Calculated properties

ordered CdTe0.25Se0.25S0.5 [I-42m, no. 121] | DD-RSH-CAM with spin-orbit coupling | calculated excess of the smallest direct bandgap over the fundamental bandgap at the DD-RSH-CAM level: 0.00 eV
hafnium silicide Hf5Si3 [I4/mcm, no. 140] | r2SCAN meta-GGA | ΔE for the lowest-energy site swap of two unlike atoms: 3.35 eV
H2O3Si2 [P321, no. 150] | r2SCAN+D4 | cell volume per atom: 14.5 Å³ per atom; vs measured: H2O3Si2 (R-3): volume = 12.80 Å³/atom (29 K, diffraction)
nickel indium tin antimonide Ni3InSn4Sb [P3m1, no. 156], (0001) surface plane | r2SCAN meta-GGA | meta-GGA (r2SCAN) adsorption energy for *H: 0.05 eV | E_ads of CO (r2SCAN): -0.34 eV | difference in adsorption energy (H minus CO) at the r2SCAN level: 0.39 eV
Ca-Pd-Au-Sn compound Ca3PdAu2Sn3 [P-62m, no. 189] | r2SCAN+rVV10 | magnetic moment per atom: 0.00 μB/atom
Ba2BiO6Sb [R-3, no. 148], (01-12) surface plane | G0W0 from r2SCAN, with the vacuum from r2SCAN | G₀W₀ ionisation potential (IP): 4.78 eV | E_vac − E_CBM (G_0W_0): 1.50 eV
cesium yttrium telluride CsY2Te3 [P-6m2, no. 187] | r2SCAN+rVV10 (remark: the magnetic order is undecided) | magnetic moment per atom: 0.05 μB/atom
lithium tantalum selenide Li5Ta6Se12 [Pnnm, no. 58] | r2SCAN meta-GGA | cell volume per atom: 18.8 Å³ per atom
Fe-Ru-Ga compound FeRuGa6 [Cmmm, no. 65] | r2SCAN meta-GGA | cell volume per atom: 16.5 Å³ per atom
Sr2TaN3 [Cmcm] | r2SCAN meta-GGA | D_calc: 6.82 g/cm3 | formation energy with respect to competing phases: 50 meV/atom | cohesive energy: 5.63 eV/atom
Co-Ir-Pd-Pt compound Co2IrPd6Pt [P4/mmm, no. 123] | r2SCAN meta-GGA | formation energy: 0.00 eV/atom
AgAl2LiO8Zn4 [P2_1, no. 4] | r2SCAN meta-GGA | magnetic moment per atom: 0.00 μB/atom
M'-type O4TaTm, (11-1) surface plane | r2SCAN meta-GGA | surface formation energy: 1.03 J m⁻²
lanthanum aluminum nitride LaAlN2 [Pnma, no. 62] | r2SCAN meta-GGA | cell volume per atom: 14.5 Å³ per atom
calcium molybdenum rhenium oxide Ca2MoRe2O12 [C2/c, no. 15] | r2SCAN meta-GGA | bulk elastic modulus: 43 GPa
B3F12Y [P6_3/m, no. 176] | r2SCAN meta-GGA | D_calc: 3.03 g/cm3 | formation energy with respect to competing phases: -46 meV/atom | cohesive energy: 5.49 eV/atom
yttrium nickel aluminum oxide Y3NiAlO7 [P6_3, no. 173] | r2SCAN+U | calculated smallest direct band-gap energy Eg,dir: 4.34 eV
HfZrN2 [P4/mmm], (110) surface, slab: large | RPBE | energy of hydrogen adsorption with the revised Perdew–Burke–Ernzerhof (RPBE) functional: -0.33 eV
iron nickel germanide FeNiGe [F-43m, no. 216] | r2SCAN meta-GGA | bulk elastic modulus: 146 GPa
Cu3SiTe4 [I-42m, no. 121] | r2SCAN+rVV10 | modulus of rigidity (G): 22 GPa | Young's modulus E: 59 GPa
barium germanide BaGe [Cmcm, no. 63], (010) surface plane | r2SCAN meta-GGA | WF: 1.63 eV
magnesium tin telluride Mg2Sn5Te8 [P-3m1, no. 164] | r2SCAN meta-GGA | formation energy: -0.40 eV/atom
SmRhO3 [P21/m] | r2SCAN+rVV10 (remark: 4f moments left out) | magnetic moment per atom: 0.00 μB/atom
antiperovskite InNNi3, neutral N vacancy | r2SCAN with the RPA's correction | formation energy of a neutral vacancy of the highest-electronegativity element, including the random phase approximation correction: -0.04 eV